formula; symmetry; case; method; result; experimental value
Y3CuGeS7; P63; P substituting for S (site 3 of 3), 1 in 14; hybrid DFT (HSE06); "lattice parameter a 9.834 Å; c 5.801 Å; average distance from the dopant atom to the nearest neighboring atom 2.218 Å; relative change in volume per atom 0.314 %"; -
Cu2AlBSe4; I-4; Pb substituting for B, 1 in 4; hybrid DFT (HSE06); "computed widest gap in the density of states around EF 1.022 eV; computed energy gap between occupied and unoccupied states 0.000 eV"; -
monoclinic PdAgO₂; C2/m; -; DFT (r2SCAN); volume per atom 13.6 Å3/atom; -
tetragonal Mg₂AgAlS₄; I4̄2m; Fe-on-Mg substitution, on 1 of 16 sublattice sites; hybrid DFT (HSE06); "lattice parameter a 5.716 Å; c 10.77 Å; average distance from the dopant site to its 4 nearest neighbors 2.389 Å; relative change in volume per atom -0.295 %"; -
monoclinic K₂Zn₃O₄; C2/c; S-on-O substitution (site 1 of 2), on 1 of 16 sublattice sites; SevenNet-0+D3(BJ) (machine-learned potential); ΔE_sub 1.11 eV; -
roquesite (CuInS₂); -; -; vdW-DF3-opt1; formation enthalpy -0.58 eV per atom; formation enthalpy -0.5744 eV/atom
rhombohedral Zr₃VS₈; R3̄m; two-dimensional crystal, number of layers: 2; rVV10; computed electronic band gap 0.00 eV; -
orthorhombic Sr₂LaNbN₄; Pmn2₁; neutral Nb-site vacancy, 32-atom host supercell; DFT (LDA); total magnetic moment per cell 5 μB; -